Calculated properties

UOCl3 in P42/mnm by r²SCAN+rVV10 -> magnetic moment 0.00 μB/atom
B₇C₂N₇ in Fmm2, orthorhombic by GGA-PBE -> cell volume per atom 12.3 Å3/atom
ZnMnSe₂ in Pmc2₁, orthorhombic by r²SCAN+rVV10 -> theoretical density 4.91 g/cc, energy above the lowest-energy combination of other phases 22 meV per atom, cohesive energy Ec 3.49 eV atom⁻¹; vs measured: Zn0.5Mn0.5Se (alloy, wurtzite, P63mc): density = 4.7869 g/cm³ (X-ray density, X-ray diffraction)
Tl2PtO2 in Ibam by r²SCAN+rVV10 -> theoretical density 10.83 g/cc, cohesive energy Ec 3.81 eV atom⁻¹
K₂NaCuO₂ in P4₂/mnm, tetragonal by GGA-PBE -> cell volume per atom 20.4 Å3/atom
Mg₂MnH₇ in Pmn2₁, orthorhombic by r²SCAN -> cell volume per atom 7.3 Å3/atom
As₂SeS₂ in C2, monoclinic by rev-vdW-DF2 -> magnetic moment 0.00 μB/atom
Cs₂TeI₄Br₂ in I4/mmm, tetragonal by the RPA on the volume (on PBEsol's orbitals) -> RPA equilibrium volume 41.59 Å3/atom
AgTe₃ in P2₁/c, monoclinic by r²SCAN -> cell volume per atom 34.0 Å3/atom; vs measured: AgTe3 (R3m): volume = 28.44 Å³/atom (diffraction)
CeGa₆ in P4/nbm, tetragonal by GGA-PBE -> maximum on-site magnetic moment 0.72 μB, spontaneous magnetization 0.00 T, unsigned degree of spin polarisation at EF 0.0 %, energy of the lowest non-ferromagnetic order relative to the ferromagnetic state -3 meV per magnetic atom
LaRh₄B₄ in P4₂/n, tetragonal by r²SCAN -> theoretical density 8.56 g/cc, energy above the lowest-energy combination of other phases 19 meV per atom, cohesive energy Ec 6.26 eV atom⁻¹, electronic DOS g(EF) 0.28 per eV per atom
IrOF₃ in Cc, monoclinic by r²SCAN -> formation energy from the elements -1.41 eV atom⁻¹